Simulation summary

Task: estimate the DFT-PBEsol result for MnRh2Al3 (space group P4/mmm) (on the lattice of MnCo2Al3).
Answer: average nearest-neighbour interatomic distance 2.460 Å and average nearest-neighbor distance at the 8-coordinate Rh site 2.492 Å

Task: estimate the mBJ result for Cd1 Ge2 I6 (space group #12).
Answer: calculated VBM–CBM gap 2.66 eV

Task: estimate the DFT-r2SCAN result for PtAl4Sn (space group P4/mmm).
Answer: density 5.912 g/cm^3, average nearest-neighbour interatomic distance 2.590 Å, a-axis lattice constant 4.242 Å, cell parameter along the c axis 6.582 Å and average nearest-neighbor distance at the 8-coordinate Sn site 2.844 Å

Task: estimate the SevenNet-0 (machine-learned potential) result for B1 Ru6 Ti2 (space group #225) (remark: without LO-TO splitting).
Answer: top zone-centre optical mode 525 cm-1

Q: What does DFT-r2SCAN give for Ag4 Se1 Te1 (space group #4)?
A: The V/N is 21.7 Å³/atom.

Task: estimate the optB88-vdW result for Li2 S1 Se3 Tl2 (space group #5).
Answer: ω_max(Γ) of the simulation cell 381.1 cm-1

Q: What does DFT-PBEsol give for CuSbS (space group Pmn21) (remark: without LO-TO splitting)?
A: The top zone-centre optical mode is 302 cm-1.

Q: What does DFT-HSE06 give for ZrCdGa2 (space group P4/mmm)?
A: The K_0 is 100 GPa.

Q: What does DFT-HSE06 give for Ag1 Pt5 (space group #65)?
A: The calculated VBM–CBM gap is 0.00 eV.

Q: What does GLLB-SC give for CaMgSe2 (space group P4/mmm)?
A: The directionally averaged hole effective mass (harmonic mean) is 0.437 mₑ.

Task: estimate the DFT-HSE06 result for Ca2 Ge1 Se4 Sn1 (space group #10) (remark: without LO-TO splitting).
Answer: top zone-centre optical mode 219 cm-1

Task: estimate the DFT-r2SCAN result for Ge1 In4 S2 Sn1 (space group #82).
Answer: density 5.042 g/cm^3, average nearest-neighbour interatomic distance 2.648 Å, a-axis lattice constant 6.120 Å, cell parameter along the c axis 12.57 Å, average distance between Sn and its 4 nearest neighbours 2.756 Å and average distance between Ge and its 4 nearest neighbours 2.620 Å

Q: What does MS2 give for TaNb2Pt3Al6 (space group Cmmm) (remark: doubtful: it includes the strain energy of another functional's geometry)?
A: The NbPtAl2–TaPtAl2 mixing energy (P4/mmm endmembers as reference) is 1.232 meV/atom.

Q: What does revTPSS give for β-WB (space group Cmcm)?
A: The calculated VBM–CBM gap is 0.00 eV.
In experiments on WB (Cmcm), the band gap is 0 eV (a metal, no gap).

Task: estimate the DFT-r2SCAN result for La2Y2PSbBi2 (space group P2/m).
Answer: DOS within ~0.4 eV of E_F 0.148 states/eV per atom, ω_max(Γ) of the simulation cell 219.9 cm-1 and La4PSbBi2–Y4PSbBi2 mixing energy (P2/m endmembers as reference) 23.33 meV/atom

Task: estimate the DFT (LDA) result for C2 Cs1 Cu1 (space group #123).
Answer: minimum optical phonon frequency ω_min at the Γ point (imaginary modes negative) 13.14 cm-1

Task: estimate the DFT-r2SCAN result for Pd1 Pt5 (space group #123).
Answer: electron-phonon resistivity at 300 K 12.0 μΩ-cm

Q: What does DFT-PBEsol give for Ge3 Si2 Sn1 (space group #44)?
A: The minimum optical phonon frequency ω_min at the Γ point (imaginary modes negative) is 64.21 cm-1, the average lattice thermal conductivity at 300 K is 26.86 W/(m·K) and the mean κ_lat of the monoisotopic crystal at T = 300 K is 31.13 W/(m·K).

Q: What does r2SCAN+D3(BJ)-ATM give for hafnium silicate (space group #125)?
A: The static relative permittivity is 15.0.
Experimentally, HfSiO4 (amorphous) has a static permittivity of 11.

Task: estimate the PET-MAD-S 1.6 (machine-learned potential) result for C1 Mo1 N2 Nb2 (space group #139) (remark: without LO-TO splitting).
Answer: top zone-centre optical mode 704 cm-1

Task: estimate the BEEF-vdW result for As1 Au1 In2 Te2 (space group #119).
Answer: V/N 33.7 Å³/atom

Q: What does vdW-DF3-opt2 give for Al4 As2 P1 Sb1 (space group #111)?
A: The directionally averaged hole effective mass (harmonic mean) is 0.246 mₑ.

Q: What does optB88-vdW+U give for Cl4 Fr2 I2 Mn1 (space group #139)?
A: The maximum atom-resolved spin moment is 3.797 μ_B.

Q: What does SCAN+rVV10 give for Rb2TeO4 (space group I4/mmm)?
A: The electron effective mass m* is 0.71 mₑ.